Computed values

Crystal; Symmetry; Case; Functional; Remark; Result; expt.
ScZnAgSe3; Cm; -; r²SCAN; -; V/N 26.0 Å³ per atom; -
TiAg2MgS4; I-4; -; RS-DDH+SOC; -; computed minimum direct band gap 2.836 eV; -
Mo; Im-3m; -1.5% uniaxial strain along [001]; LAK; -; "ρ_0λ within the basal plane 6.876 10⁻¹⁶ Ω m²; ρλ along the c-axis 6.725 10⁻¹⁶ Ω m²; strain energy E_s 4.993 meV per atom; longitudinal stress in uniaxial tension (+) or compression (−) -6.369 GPa"; -
MnCa2N2; C2/m; -; r²SCAN; "not the ground state; doubtful: the cell isn't fully relaxed"; "DOS within ~0.4 eV of E_F 0.291 states/eV per atom; spin polarisation near the Fermi level 2.50 %; largest single-site spin moment (m_max) 2.440 μB"; -
Bi3Ir4Hf4Sb; P-43m; -; PBEsol; -; incompressibility 154 GPa; -
GaNH2; R3m; -; r2SCAN+D4; -; computed band-gap energy 3.96 eV; -
AuAgY2Te; P-6m2; -; HSE06; -; "DOS within ~0.2 eV of E_F 0.769 states/eV per atom; elastic constant C11 77.74 GPa; elastic constant C12 67.54 GPa; elastic constant C13 54.01 GPa; elastic constant C33 68.97 GPa; elastic constant C44 -22.90 GPa"; -
ordered Hg0.2Zn0.8Te; R3m; -; r²SCAN; -; V/N 29.9 Å³ per atom; -
Co10TiAl; Imm2; -; PET-OMat-S (machine-learned potential); -; incompressibility 169 GPa; -
SrBi2O6; P-31m; -; r²SCAN; without LO-TO splitting; top zone-centre optical mode 578 cm^-1; -
chalcopyrite-type ZnGeP2; -; -; LDA; -; V/N 19.2 Å³ per atom; volume 20.05 Å³/atom (diffraction)
Sc2SeP; R-3m; -; PBEsol; -; "DOS within ~0.2 eV of E_F 0.383 states/eV per atom; ⟨v_F⟩ 5.690 10⁵ m/s; G_VRH 63.53 GPa; Young's modulus (Voigt–Reuss–Hill average) 156.1 GPa; elastic constant C11 177.5 GPa; elastic constant C12 48.14 GPa"; -
CuNO3; R-3c; -; PBEsol; -; "elastic constant C13 59.29 GPa; elastic constant C33 102.5 GPa; elastic constant C44 18.35 GPa; Poisson's ratio (Hill) 0.374; longitudinal acoustic velocity (polycrystalline average) 5.250 km s⁻¹; transverse sound velocity v_t of the polycrystalline aggregate 2.356 km s⁻¹"; -
CrYF6; R-3; -; PBEsol; -; V/N 16.7 Å³ per atom; -
RbCsS; P4_2/mmc; -; HSE06; -; V/N 42.6 Å³ per atom; -
Al3CuCa3Ge2; P-62m; -; r²SCAN; -; V/N 20.2 Å³ per atom; -
ZnAg2SiSSe3; Cm; ε_biax = -1.6% in the (100) plane; r2SCAN+D3(BJ); -; V/N 22.4 Å³ per atom; -
γ-AlTi; P4/mmm; -; EAM (force field); -; lowest zone-center optical phonon frequency (negative if imaginary) 272.3 cm^-1; -
Gd2B; R-3m; -; HSE03; -; lowest zone-center optical phonon frequency (negative if imaginary) 94.06 cm^-1; -
TiMgO3; Cmcm; -; rigid-ion Morse (force field); without LO-TO splitting; top zone-centre optical mode 789 cm^-1; TiMgO3 (R-3): highest zone-centre phonon 714 cm⁻¹ (powder, 293 K, Raman spectroscopy)
KSbTe2; R3m; -; PBEsol; doubtful; static ε_r 35.5; -
K2NaOCl; P4/mbm; -; PBEsol; -; formation energy per atom -1.44 eV per atom; -
YInO3; Pnma; at 4.5 GPa; PBEsol; -; "lowest zone-center optical phonon frequency (negative if imaginary) -30.12 cm^-1; one-third of the trace of the high-frequency dielectric tensor 4.631; static refractive index n(0) averaged over directions 2.152"; -
SnSrNaK; F-43m; lattice fixed to that of KNaCaSn; HSE06; -; computed band-gap energy 1.39 eV; -
BaIrZnIn; R3m; -; r²SCAN; -; "phonon-limited basal-plane resistivity at 300 K 42.66 μΩ cm; phonon-limited electrical resistivity ρ_c at 300 K 128.7 μΩ cm; electron-phonon coupling constant λ 0.582; conduction-electron mean free path at 300 K 4.239 nm"; -
In2SSe2; Imm2; -; PBEsol; -; formation energy per atom -0.49 eV per atom; -
Ca3SeTe2; P-3m1; -; MS0; -; formation energy per atom -1.88 eV per atom; -
CuAgSb; F-43m; -; r²SCAN; -; intrinsic resistivity at 300 K 9.0 μΩ cm; -
HfZrCu2; P4mm; -; rev-vdW-DF2; -; formation energy per atom -0.18 eV per atom; -
Zn4Cd3Se7; R3m; -; PBEsol; without LO-TO splitting; top zone-centre optical mode 236 cm^-1; -
NbIrP; P-62m; -; PBEsol; -; "DOS within ~0.2 eV of E_F 0.688 states/eV per atom; G_VRH 105.7 GPa; Young's modulus (Voigt–Reuss–Hill average) 279.7 GPa; elastic constant C11 415.6 GPa; elastic constant C12 200.9 GPa; elastic constant C13 207.7 GPa"; -
AlGa11; Cm; -; r2SCAN+SOC; -; V/N 21.8 Å³ per atom; -